First-principles data

When PbZn(SO4)2 in R-3 is calculated with DFT-r2SCAN, the electron mass (in the ab plane) is 0.86 m_e and the electron mass (along c) is 1.3 m_e. We ran DFT-r2SCAN on Sr2MgPuO6 in P21/c and found that its electron mass (along b) is 8.1 m_e and its electron mass (at 8° from the normal to the bc plane) is 28 m_e. We ran r2SCAN+rVV10 on Cd2SbCl in I-42d and found that its electron mass (in the ab plane) is 0.13 m_e and its electron mass (along c) is 0.11 m_e. We ran r2SCAN+rVV10 on Cs2HfBi2 in Ibam and found that its electron mass (along c) is 1.0 m_e, its electron mass (along a) is 3.6 m_e and its electron mass (along b) is 26 m_e. When Sr3V2H2O5 in Immm is calculated with DFT-r2SCAN, the electron mass (along b) is 1.1 m_e, the electron mass (along c) is 1.3 m_e and the electron mass (along a) is 7.4 m_e. When Mn6O5F7 in P1 is calculated with r2SCAN+U, the electron mass (along [1−10]) is 1.4 m_e and the electron mass (at 10° from [110]) is 18 m_e. We ran r2SCAN+rVV10 on C3H12N12O3 in P-1 and found that its electron mass (at 6° from c) is 6.9 m_e and its electron mass (along a) is 47 m_e. When Tl2CeAcS4 in P2/m is calculated with r2SCAN+rVV10, the electron mass (along b) is 4.7 m_e, the electron mass (at 7° from the normal to the bc plane) is 8.0 m_e and the electron mass (at 7° from c) is 12 m_e. When CsTc(O2)2NCl in P212121 is calculated with DFT-r2SCAN, the electron mass (along c) is 16 m_e, the electron mass (along b) is 32 m_e and the electron mass (along a) is 34 m_e. When C12H24Ca2N6NiO24 in P-1 is calculated with r2SCAN+U+rVV10, the electron mass (at 11° from a) is 26 m_e. When Tl2HgSnCl4 in C2/m is calculated with r2SCAN+rVV10, the electron mass (along b) is 0.32 m_e, the electron mass (along [101]) is 0.37 m_e and the electron mass (at 20° from c) is 0.52 m_e. We ran r2SCAN+rVV10 on Tl2PtBr4Cl2 in C2/m and found that its electron mass (along b) is 0.46 m_e, its electron mass (at 4° from c) is 0.48 m_e and its electron mass (at 4° from the normal to the bc plane) is 0.75 m_e. We ran DFT-r2SCAN on RhPSe in P21/c and found that its electron mass (along b) is 0.44 m_e, its electron mass (along a) is 0.54 m_e and its electron mass (normal to the ab plane) is 0.90 m_e. We ran r2SCAN+rVV10 on BaHgSiS4 in Ama2 and found that its electron mass (along c) is 0.84 m_e, its electron mass (along b) is 4.6 m_e and its electron mass (along a) is 5.0 m_e. We ran r2SCAN+rVV10 on C28H26N4S4 in P-1 and found that its electron mass (at 14° from the normal to the bc plane) is 7.8 m_e and its electron mass (at 12° from b) is 28 m_e. When C16H13N3O in Pc is calculated with r2SCAN+rVV10, the electron mass (along b) is 2.0 m_e, the electron mass (along c) is 3.2 m_e and the electron mass (normal to the bc plane) is 15 m_e. When KSr3Br7 in Cmcm is calculated with r2SCAN+rVV10, the electron mass (along a) is 0.40 m_e, the electron mass (along b) is 0.40 m_e and the electron mass (along c) is 0.43 m_e. We ran r2SCAN+rVV10 on Tl3SbS3 in R3m and found that its electron mass (in the ab plane) is 0.55 m_e and its electron mass (along c) is 0.44 m_e. Experimentally, Tl3SbS3 (R3m) has an electron mass of 0.12 m_e (10 K, from exciton line shapes in wavelength-modulated reflection). When KLuNiO3 in Cmcm is calculated with r2SCAN+U, the electron mass (along a) is 3.6 m_e, the electron mass (along c) is 19 m_e and the electron mass (along b) is 21 m_e. When CoAlCl6 in C2 is calculated with r2SCAN+U+rVV10, the electron mass (at 7° from [101]) is 3.3 m_e, the electron mass (along b) is 7.4 m_e and the electron mass (at 9° from [10−1]) is 22 m_e. We ran r2SCAN+rVV10 on K3NaSn3Se8 in P4/nbm and found that its electron mass (in the ab plane) is 0.64 m_e and its electron mass (along c) is 0.32 m_e. We ran DFT-r2SCAN on CsC3ON3 in P21/c and found that its electron mass (along a) is 4.8 m_e. When C10H8I2N2Zn in C2/c is calculated with r2SCAN+rVV10, the electron mass (at 7° from a) is 2.0 m_e, the electron mass (along b) is 6.8 m_e and the electron mass (at 7° from the normal to the ab plane) is 25 m_e. When Sr3PbTe4 in P4/mmm is calculated with r2SCAN+rVV10, the electron mass (in the ab plane) is 0.15 m_e and the electron mass (along c) is 4.3 m_e. We ran DFT-r2SCAN on Zr6CCl14 in Cmce and found that its electron mass (along a) is 6.8 m_e, its electron mass (along c) is 8.5 m_e and its electron mass (along b) is 8.6 m_e. When KBiCu2F8 in I422 is calculated with DFT-r2SCAN, the electron mass (in the ab plane) is 9.6 m_e. We ran r2SCAN+rVV10 on TlAmBr3 in Cmcm and found that its electron mass (along a) is 0.27 m_e, its electron mass (along b) is 0.48 m_e and its electron mass (along c) is 0.54 m_e. We ran DFT-r2SCAN on Cu(O2)(SeO3) in P21/c and found that its electron mass (at 9° from [101]) is 3.7 m_e, its electron mass (at 6° from [10−1]) is 7.0 m_e and its electron mass (along b) is 7.9 m_e. When AlTiW2O8 in P-1 is calculated with r2SCAN+U, the electron mass (at 4° from [1−10]) is 1.8 m_e and the electron mass (at 2° from [110]) is 4.2 m_e. When K2NaRhCl6 in P-3m1 is calculated with r2SCAN+rVV10, the electron mass (in the ab plane) is 1.1 m_e and the electron mass (along c) is 14 m_e. We ran r2SCAN+rVV10 on Cs2AgTaS4 in Fddd and found that its electron mass (along a) is 1.2 m_e, its electron mass (along c) is 2.9 m_e and its electron mass (along b) is 5.0 m_e. We ran r2SCAN+rVV10 on K3USb2Se6 in C2/m and found that its electron mass (along a) is 0.49 m_e, its electron mass (along b) is 0.50 m_e and its electron mass (normal to the ab plane) is 14 m_e.